Formula; Space group; Case; Method; Theoretical smallest direct gap [eV]; lab value
cadmium metastannate (CdSnO3); C2/m; +2% biaxial strain parallel to (010); SCAN; 0.790; unstrained CdSnO3 (Pnma): optical gap 3.0 eV (at an unstated temperature)
Ga2AsSb; P-4m2; pressure: 0.5 GPa; MS2; 0.375; GaAs0.5Sb0.5 (alloy, F-43m) at ambient pressure: band gap 0.81 eV
InScO3; C2/m; +1% biaxial strain in the (010) plane; DFT-PBE; 2.728; -
GaAl2As3; P3m1; [1-100] axis strained uniaxially by +0.8%; DFT (LDA); 1.051; -
B3P2As; I-4m2; [100] axis strained uniaxially by +1%; HSE06@PBE; 1.768; -
CdSnO2; P4/nmm; pressure: 2 GPa; optB88-vdW; 1.397; -
tetragonal germanium oxide; -; -; hybrid DFT (HSE06); 3.075; band gap 4.68 eV (rutile, 10 K, optical absorption)
cubic perovskite strontium zirconium oxide; -; -; PBEsol0; 5.936; -
Ba3AsSb; Pm-3m; -; PBE0@PBE; 1.264; -
Ga7Te10; R32; pressure: 8 GPa; HSE06@PBE; 1.470; -
CuGaCl4; Cmmm; at 8 GPa; rev-vdW-DF2; 0.291; -
AlBN2; P-3m1; -; hybrid DFT (HSE06); 3.370; -